Calculations on Li4NiPdAs4 [C2/m] (+1% biaxial strain in the (001) plane) with PBEsol yield a unit-cell edge length a of 12.71 Å, a unit-cell parameter b of 5.418 Å, a c of 5.031 Å, a density of 4.724 g/cm³, a nearest-neighbor distance averaged over all atoms of 2.527 Å and a shortest Ni–X distance (X in the first shell) of 2.378 Å.

With PBE+D3(BJ), we obtain for tetragonal ordered Cd0.5Hg0.5I2 [P-4m2, tetragonal] (-2.25% (001) biaxial strain) a unit-cell edge length a of 4.301 Å, a c of 12.85 Å, a density of 5.730 g/cm³, a nearest-neighbor distance averaged over all atoms of 2.819 Å, a shortest Hg–X distance (X in the first shell) of 2.829 Å and a longest Hg–X distance (X = first-shell neighbor) of 2.829 Å.

Calculations on cubic CsPbBr3 [Pm-3m] with r2SCAN yield a unit-cell edge length a of 5.933 Å, a density of 4.610 g/cm³, a nearest-neighbor distance averaged over all atoms of 3.212 Å, a shortest Br–X distance (X in the first shell) of 2.966 Å and a longest Br–X distance (X = first-shell neighbor) of 2.966 Å. As measured, it has a = 5.87 Å (diffraction). As measured, CsPbBr3 (orthorhombic, Pnma) has a density of 4.86 g/cm³.

With PBEsol, we obtain for CaZrC4 [P-1] a unit-cell edge length a of 3.515 Å, a unit-cell parameter b of 3.902 Å, a c of 6.422 Å, a density of 3.910 g/cm³, a nearest-neighbor distance averaged over all atoms of 1.661 Å and a shortest Zr–X distance (X in the first shell) of 2.268 Å.

With LDA, we obtain for orthorhombic In4NAs3 [Pmm2, orthorhombic] (+2% (010) biaxial strain) a unit-cell edge length a of 4.135 Å, a unit-cell parameter b of 8.116 Å, a c of 5.811 Å, a density of 5.944 g/cm³, a nearest-neighbor distance averaged over all atoms of 2.398 Å and a shortest As–X distance (X in the first shell) of 2.571 Å.

Calculations on Ta3NbRu4 [I4/mmm] (+3.6% uniaxial strain along [001]) with PBE yield a unit-cell edge length a of 4.282 Å, a c of 14.17 Å, a density of 13.29 g/cm³, a nearest-neighbor distance averaged over all atoms of 2.741 Å, a shortest Ru–X distance (X in the first shell) of 2.702 Å and a longest Ru–X distance (X = first-shell neighbor) of 3.306 Å.

Calculations on hexagonal Sn3GaHf5 [P63/mcm, hexagonal] (under uniaxial strain of -1.5% in the [1-100] direction) with PBEsol yield a unit-cell edge length a of 8.452 Å, a c of 5.771 Å, a density of 12.14 g/cm³, a nearest-neighbor distance averaged over all atoms of 2.805 Å, a shortest Sn–X distance (X in the first shell) of 2.897 Å and a longest Sn–X distance (X = first-shell neighbor) of 3.630 Å. As measured, unstrained Sn3GaHf5 (P63/mcm) has a = 8.556, c = 5.786 Å (single crystal, single-crystal X-ray diffraction).

With PBE, we obtain for ZrTi3Si8 [C222] (+1% biaxial strain in the (001) plane) a unit-cell edge length a of 8.477 Å, a unit-cell parameter b of 8.766 Å, a c of 4.867 Å, a density of 4.220 g/cm³, a nearest-neighbor distance averaged over all atoms of 2.576 Å and a shortest Ti–X distance (X in the first shell) of 2.565 Å.

With r2SCAN, we obtain for rhombohedral ordered Ta0.4Nb0.6N [R-3m, rhombohedral] a unit-cell edge length a of 3.119 Å, a c of 38.21 Å, a density of 10.99 g/cm³, a nearest-neighbor distance averaged over all atoms of 2.192 Å, a shortest N–X distance (X in the first shell) of 2.164 Å and a longest N–X distance (X = first-shell neighbor) of 2.244 Å.

With PBEsol, we obtain for monoclinic Nb3TaAsP3 [Cm, monoclinic] (+2% (001) biaxial strain) a unit-cell edge length a of 12.09 Å, a unit-cell parameter b of 3.419 Å, a c of 6.589 Å, a density of 7.989 g/cm³, a nearest-neighbor distance averaged over all atoms of 2.537 Å and a shortest Ta–X distance (X in the first shell) of 2.527 Å.

With PBE, we obtain for hexagonal Fe13Sm3B2 [P6/mmm, hexagonal] a unit-cell edge length a of 5.094 Å and a c of 11.03 Å.

Calculations on orthorhombic WVC [Pmn21, orthorhombic] (under uniaxial strain of +0.8% in the [100] direction) with PBE yield a unit-cell edge length a of 2.983 Å, a unit-cell parameter b of 5.157 Å, a c of 4.607 Å, a density of 11.57 g/cm³, a nearest-neighbor distance averaged over all atoms of 2.053 Å and a shortest V–X distance (X in the first shell) of 2.021 Å.

With LDA, we obtain for Fe7Co [Im-3m] a unit-cell edge length a of 5.511 Å, a density of 8.928 g/cm³ and a nearest-neighbor distance averaged over all atoms of 2.386 Å.

With PBEsol, we obtain for trigonal ordered W0.5Mo0.5N [P3m1, trigonal] (at a pressure of 2 GPa) a unit-cell edge length a of 2.828 Å, a c of 11.39 Å, a density of 12.96 g/cm³, a nearest-neighbor distance averaged over all atoms of 2.142 Å, a shortest W–X distance (X in the first shell) of 2.117 Å and a longest W–X distance (X = first-shell neighbor) of 2.224 Å.

Calculations on trigonal SnTiS2Se2 [P3m1, trigonal] (-1% (0001) biaxial strain) with PBE+D3(BJ) yield a unit-cell edge length a of 3.570 Å, a c of 11.81 Å, a density of 4.948 g/cm³, a nearest-neighbor distance averaged over all atoms of 2.538 Å, a shortest S–X distance (X in the first shell) of 2.428 Å and a longest S–X distance (X = first-shell neighbor) of 2.560 Å.

Calculations on monoclinic SnSiS2Se2 [C2, monoclinic] (+4.5% (001) biaxial strain) with PBEsol yield a unit-cell edge length a of 8.525 Å, a unit-cell parameter b of 9.873 Å, a c of 5.708 Å, a density of 3.664 g/cm³, a nearest-neighbor distance averaged over all atoms of 2.241 Å and a shortest Sn–X distance (X in the first shell) of 2.456 Å.

Calculations on monoclinic Ga5InP3As3 [Cm, monoclinic] (-2.25% (001) biaxial strain) with PBEsol yield a unit-cell edge length a of 14.40 Å, a unit-cell parameter b of 3.876 Å, a c of 9.631 Å, a density of 5.013 g/cm³, a nearest-neighbor distance averaged over all atoms of 2.379 Å and a shortest P–X distance (X in the first shell) of 2.324 Å.

Calculations on c-zirconium oxide (at a pressure of 8 GPa) with PBEsol yield a unit-cell edge length a of 5.004 Å, a density of 6.531 g/cm³, a nearest-neighbor distance averaged over all atoms of 2.167 Å, a shortest Zr–X distance (X in the first shell) of 2.167 Å, a longest Zr–X distance (X = first-shell neighbor) of 2.167 Å and a ΔV/V of -2.906 %. Measurements on ZrO2 (cubic, Fm-3m) at ambient pressure find a density of 5.89 g/cm³ (single crystal, synthetic gem cubic zirconia). Measurements on ZrO2 (fluorite, Fm-3m) at ambient pressure find a = 5.08 Å.

With PBE+U, we obtain for YFe2O4 [C2] a unit-cell edge length a of 17.13 Å, a unit-cell parameter b of 3.499 Å, a c of 6.097 Å and a conventional unit-cell parameter β of 95.50 deg.

With r2SCAN, we obtain for Ge3SiO8 [P2/m] (-1% biaxial strain in the (100) plane) a unit-cell edge length a of 4.399 Å, a unit-cell parameter b of 2.798 Å, a c of 8.640 Å, a density of 5.839 g/cm³, a nearest-neighbor distance averaged over all atoms of 1.828 Å and a shortest Si–X distance (X in the first shell) of 1.792 Å.

Calculations on greenockite (cadmium(II) sulfide) (-0.8% (0001) biaxial strain) with PBE yield a unit-cell edge length a of 4.166 Å, a c of 6.883 Å, a density of 4.636 g/cm³, a nearest-neighbor distance averaged over all atoms of 2.559 Å, a shortest Cd–X distance (X in the first shell) of 2.559 Å and a longest Cd–X distance (X = first-shell neighbor) of 2.569 Å. As measured, unstrained CdS (greenockite, hexagonal, P63mc) has a density of 4.82 g/cm³. As measured, unstrained CdS (wurtzite, P63mc) has a = 4.14, c = 6.72 Å (298 K).

With PBE, we obtain for BaCaSe2 [R-3m] (at 6 GPa) a unit-cell edge length a of 4.291 Å, a c of 21.20 Å, a density of 4.941 g/cm³, a nearest-neighbor distance averaged over all atoms of 2.989 Å and an average distance from the Ca site to its 6 nearest neighbors of 2.930 Å.

With PBE, we obtain for beta-zirconium(IV) molybdate (+1.5% (010) biaxial strain) a unit-cell edge length a of 11.61 Å, a unit-cell parameter b of 7.941 Å, a c of 7.670 Å, a density of 4.574 g/cm³, a nearest-neighbor distance averaged over all atoms of 1.839 Å and a shortest O–X distance (X in the first shell) of 1.683 Å. Experiment gives ZrMo2O8 (C2/c) a = 11.424, b = 7.93, c = 7.461 Å (single crystal, 293 K, single-crystal X-ray diffraction, on the paper's own axes). Experiment gives unstrained ZrMo2O8 (monoclinic, C2/c) a density of 4.771 g/cm³ (powder, X-ray density, X-ray diffraction).

Calculations on orthorhombic SnGe2O6 [C222, orthorhombic] (at a pressure of 4 GPa) with r2SCAN yield a unit-cell edge length a of 5.411 Å, a unit-cell parameter b of 9.377 Å, a c of 6.168 Å, a density of 3.820 g/cm³, a nearest-neighbor distance averaged over all atoms of 1.741 Å and a shortest Sn–X distance (X in the first shell) of 1.916 Å.

Calculations on LiScN2I2 [P21/c] with PBEsol yield a unit-cell edge length a of 5.190 Å, a unit-cell parameter b of 7.801 Å, a c of 8.020 Å, a density of 3.416 g/cm³, a nearest-neighbor distance averaged over all atoms of 2.113 Å and a conventional unit-cell parameter β of 92.36 deg.

With PBEsol, we obtain for NaGdSSe [R3m] (+1.5% biaxial strain in the (0001) plane) a unit-cell edge length a of 4.115 Å, a c of 19.95 Å, a density of 4.960 g/cm³, a nearest-neighbor distance averaged over all atoms of 2.846 Å, a shortest Na–X distance (X in the first shell) of 2.969 Å and a longest Na–X distance (X = first-shell neighbor) of 2.995 Å.

With PBE, we obtain for hexagonal Ru2B3 [P63/mmc, hexagonal] a unit-cell edge length a of 2.917 Å, a c of 12.82 Å, a density of 8.245 g/cm³ and a nearest-neighbor distance averaged over all atoms of 2.055 Å. Experiment gives it a = 2.905, c = 12.81 Å (hexagonal) and a density of 8.32 g/cm³ (hexagonal, theoretical density).

With r2SCAN, we obtain for anhydrite II (anhydrous calcium sulfate) (under uniaxial strain of -0.8% in the [100] direction) a unit-cell edge length a of 6.942 Å, a unit-cell parameter b of 6.220 Å, a c of 7.009 Å, a density of 2.987 g/cm³, a nearest-neighbor distance averaged over all atoms of 1.620 Å and a shortest S–X distance (X in the first shell) of 1.474 Å. Experiment gives CaSO4 (Cmcm) a = 6.995, b = 6.245, c = 6.993 Å (diffraction, on the paper's own axes). Experiment gives unstrained CaSO4 (orthorhombic, Cmcm) a density of 2.96 g/cm³ (298 K).

With PBE, we obtain for ZrTa3Si2 [Pmc21] (+1.5% biaxial strain in the (001) plane) a unit-cell edge length a of 5.226 Å, a unit-cell parameter b of 6.377 Å, a c of 6.212 Å, a density of 11.07 g/cm³, a nearest-neighbor distance averaged over all atoms of 2.642 Å and a shortest Zr–X distance (X in the first shell) of 2.736 Å.

With PBEsol, we obtain for hexagonal niobium(III) nitride [P63mc, hexagonal] a unit-cell edge length a of 3.150 Å, a c of 5.955 Å, a density of 6.938 g/cm³, a nearest-neighbor distance averaged over all atoms of 1.965 Å, a shortest N–X distance (X in the first shell) of 1.965 Å and a longest N–X distance (X = first-shell neighbor) of 2.082 Å. Experiment gives NbN (B1 (NaCl), Fm-3m) a density of 8.43 g/cm³.

Calculations on orthorhombic Ni3Pd3FeMn [Amm2, orthorhombic] (under uniaxial strain of -0.75% in the [010] direction) with PBE yield a unit-cell edge length a of 3.753 Å, a unit-cell parameter b of 7.506 Å, a c of 7.451 Å, a density of 9.591 g/cm³, a nearest-neighbor distance averaged over all atoms of 2.584 Å and a shortest Mn–X distance (X in the first shell) of 2.583 Å.

With PBEsol, we obtain for ZrTi3O8 [P2/m] a unit-cell edge length a of 4.648 Å, a unit-cell parameter b of 3.030 Å, a c of 9.317 Å, a density of 4.592 g/cm³, a nearest-neighbor distance averaged over all atoms of 1.969 Å and a conventional unit-cell parameter β of 90.16 deg.